BeSnP₂ in I4̄2d, temperature: 300
functional: Boltzmann equation in PBEsol
isotropic average of κph at room temperature from the Peierls-Boltzmann equation at the PBEsol level: 31.07 W/mK
lowest directional κL at room temperature from the PBEsol phonon Boltzmann transport equation: 29.16 W/mK
ratio of κph in the most conductive direction to that in the least conductive (300 K, Boltzmann equation, PBEsol): 1.10
mean frequency-normalised phonon broadening at room temperature from Boltzmann transport with the PBEsol functional: 0.34 %
relative contribution of phonon coherences to the lattice thermal conductivity at room temperature (BTE, PBEsol): 0.41 %

TiGeO₄ in Cmmm, temperature: 300
functional: Boltzmann equation in PBEsol
isotropic average of κph at room temperature from the Peierls-Boltzmann equation at the PBEsol level: 16.47 W/mK
lowest directional κL at room temperature from the PBEsol phonon Boltzmann transport equation: 10.65 W/mK
ratio of κph in the most conductive direction to that in the least conductive (300 K, Boltzmann equation, PBEsol): 2.28
mean frequency-normalised phonon broadening at room temperature from Boltzmann transport with the PBEsol functional: 2.69 %
relative contribution of phonon coherences to the lattice thermal conductivity at room temperature (BTE, PBEsol): 3.10 %

Ag2BeSiTe4 in I-4, temperature: 300
functional: Boltzmann equation in PBEsol
isotropic average of κph at room temperature from the Peierls-Boltzmann equation at the PBEsol level: 2.16 W/mK
lowest directional κL at room temperature from the PBEsol phonon Boltzmann transport equation: 1.90 W/mK
ratio of κph in the most conductive direction to that in the least conductive (300 K, Boltzmann equation, PBEsol): 1.21
mean frequency-normalised phonon broadening at room temperature from Boltzmann transport with the PBEsol functional: 2.02 %
relative contribution of phonon coherences to the lattice thermal conductivity at room temperature (BTE, PBEsol): 3.40 %

zinc-blende gallium nitride, temperature: 300
functional: Boltzmann equation in PBEsol
isotropic average of κph at room temperature from the Peierls-Boltzmann equation at the PBEsol level: 215.61 W/mK
lowest directional κL at room temperature from the PBEsol phonon Boltzmann transport equation: 215.61 W/mK
ratio of κph in the most conductive direction to that in the least conductive (300 K, Boltzmann equation, PBEsol): 1.00
mean frequency-normalised phonon broadening at room temperature from Boltzmann transport with the PBEsol functional: 0.20 %
relative contribution of phonon coherences to the lattice thermal conductivity at room temperature (BTE, PBEsol): 1.00 %
measured: GaN (P63mc): thermal conductivity = 2 W/(cm K) (approximate)

tetragonal rutile tin dioxide, temperature: 300
functional: Boltzmann equation in PBEsol
isotropic average of κph at room temperature from the Peierls-Boltzmann equation at the PBEsol level: 38.27 W/mK
lowest directional κL at room temperature from the PBEsol phonon Boltzmann transport equation: 32.43 W/mK
ratio of κph in the most conductive direction to that in the least conductive (300 K, Boltzmann equation, PBEsol): 1.54
mean frequency-normalised phonon broadening at room temperature from Boltzmann transport with the PBEsol functional: 0.75 %
relative contribution of phonon coherences to the lattice thermal conductivity at room temperature (BTE, PBEsol): 0.42 %
measured: thermal conductivity = 30.3 W/(m K) (ceramic, 311 K, 98% SnO2, bulk density 6.62 g/cm3)

chalcopyrite zinc tin phosphide in I4̄2d, temperature: 300
functional: Boltzmann equation in PBEsol
isotropic average of κph at room temperature from the Peierls-Boltzmann equation at the PBEsol level: 39.06 W/mK
lowest directional κL at room temperature from the PBEsol phonon Boltzmann transport equation: 38.57 W/mK
ratio of κph in the most conductive direction to that in the least conductive (300 K, Boltzmann equation, PBEsol): 1.04
mean frequency-normalised phonon broadening at room temperature from Boltzmann transport with the PBEsol functional: 0.37 %
relative contribution of phonon coherences to the lattice thermal conductivity at room temperature (BTE, PBEsol): 0.41 %
measured: thermal conductivity = 4.2 W/(m K) (polycrystal, 300 K, flash thermal diffusivity)

Rb₂W₂O₇ (rubidium ditungstate) in P2₁/c, temperature: 300
functional: Boltzmann equation in PBEsol
isotropic average of κph at room temperature from the Peierls-Boltzmann equation at the PBEsol level: 2.12 W/mK
lowest directional κL at room temperature from the PBEsol phonon Boltzmann transport equation: 0.58 W/mK
ratio of κph in the most conductive direction to that in the least conductive (300 K, Boltzmann equation, PBEsol): 6.24
mean frequency-normalised phonon broadening at room temperature from Boltzmann transport with the PBEsol functional: 3.32 %
relative contribution of phonon coherences to the lattice thermal conductivity at room temperature (BTE, PBEsol): 14.48 %

Lu₃Sb₅O₁₂ in I4̄3m, temperature: 300, grain: 20
functional: Boltzmann equation in PBEsol
isotropic average of κph at room temperature from the Peierls-Boltzmann equation at the PBEsol level: 1.22 W/mK
lowest directional κL at room temperature from the PBEsol phonon Boltzmann transport equation: 1.22 W/mK
ratio of κph in the most conductive direction to that in the least conductive (300 K, Boltzmann equation, PBEsol): 1.00
mean frequency-normalised phonon broadening at room temperature from Boltzmann transport with the PBEsol functional: 5.37 %
relative contribution of phonon coherences to the lattice thermal conductivity at room temperature (BTE, PBEsol): 39.11 %
mean phonon thermal conductivity κph at room temperature and 20 nm grain size from the Boltzmann transport equation with PBEsol force constants: 0.846 W/mK

ScAlO3 in P63cm, temperature: 300
functional: Boltzmann equation in PBEsol
isotropic average of κph at room temperature from the Peierls-Boltzmann equation at the PBEsol level: 16.49 W/mK
lowest directional κL at room temperature from the PBEsol phonon Boltzmann transport equation: 16.04 W/mK
ratio of κph in the most conductive direction to that in the least conductive (300 K, Boltzmann equation, PBEsol): 1.08
mean frequency-normalised phonon broadening at room temperature from Boltzmann transport with the PBEsol functional: 1.23 %
relative contribution of phonon coherences to the lattice thermal conductivity at room temperature (BTE, PBEsol): 6.00 %

CaMg₂Bi₂ in P3̄m1, temperature: 300
functional: Boltzmann equation in PBEsol
isotropic average of κph at room temperature from the Peierls-Boltzmann equation at the PBEsol level: 3.95 W/mK
lowest directional κL at room temperature from the PBEsol phonon Boltzmann transport equation: 3.84 W/mK
ratio of κph in the most conductive direction to that in the least conductive (300 K, Boltzmann equation, PBEsol): 1.09
mean frequency-normalised phonon broadening at room temperature from Boltzmann transport with the PBEsol functional: 1.71 %
relative contribution of phonon coherences to the lattice thermal conductivity at room temperature (BTE, PBEsol): 1.50 %
measured: thermal conductivity = 2.91 W/(m K) (polycrystal, 295 K, less the electrons' part, measured total less Wiedemann-Franz electronic part)

AgZn₂InTe₄ in I4̄2m, temperature: 300
functional: Boltzmann equation in PBEsol
isotropic average of κph at room temperature from the Peierls-Boltzmann equation at the PBEsol level: 4.33 W/mK
lowest directional κL at room temperature from the PBEsol phonon Boltzmann transport equation: 4.17 W/mK
ratio of κph in the most conductive direction to that in the least conductive (300 K, Boltzmann equation, PBEsol): 1.06
mean frequency-normalised phonon broadening at room temperature from Boltzmann transport with the PBEsol functional: 1.77 %
relative contribution of phonon coherences to the lattice thermal conductivity at room temperature (BTE, PBEsol): 1.96 %

Sr3Al3Ge2SbO14 in P321, temperature: 300
functional: Boltzmann equation in PBEsol
isotropic average of κph at room temperature from the Peierls-Boltzmann equation at the PBEsol level: 2.02 W/mK
lowest directional κL at room temperature from the PBEsol phonon Boltzmann transport equation: 1.76 W/mK
ratio of κph in the most conductive direction to that in the least conductive (300 K, Boltzmann equation, PBEsol): 1.44
mean frequency-normalised phonon broadening at room temperature from Boltzmann transport with the PBEsol functional: 2.65 %
relative contribution of phonon coherences to the lattice thermal conductivity at room temperature (BTE, PBEsol): 26.70 %

Tm₃Sc₂Al₃O₁₂ garnet, temperature: 300, grain: 20
functional: Boltzmann equation in PBEsol
isotropic average of κph at room temperature from the Peierls-Boltzmann equation at the PBEsol level: 3.99 W/mK
lowest directional κL at room temperature from the PBEsol phonon Boltzmann transport equation: 3.99 W/mK
ratio of κph in the most conductive direction to that in the least conductive (300 K, Boltzmann equation, PBEsol): 1.00
mean frequency-normalised phonon broadening at room temperature from Boltzmann transport with the PBEsol functional: 2.13 %
relative contribution of phonon coherences to the lattice thermal conductivity at room temperature (BTE, PBEsol): 22.95 %
mean phonon thermal conductivity κph at room temperature and 20 nm grain size from the Boltzmann transport equation with PBEsol force constants: 1.87 W/mK

ordered Mg₀.₈Zn₀.₂Se in R3m, temperature: 300
functional: Boltzmann equation in PBEsol
isotropic average of κph at room temperature from the Peierls-Boltzmann equation at the PBEsol level: 10.51 W/mK
lowest directional κL at room temperature from the PBEsol phonon Boltzmann transport equation: 8.65 W/mK
ratio of κph in the most conductive direction to that in the least conductive (300 K, Boltzmann equation, PBEsol): 1.32
mean frequency-normalised phonon broadening at room temperature from Boltzmann transport with the PBEsol functional: 0.91 %
relative contribution of phonon coherences to the lattice thermal conductivity at room temperature (BTE, PBEsol): 1.31 %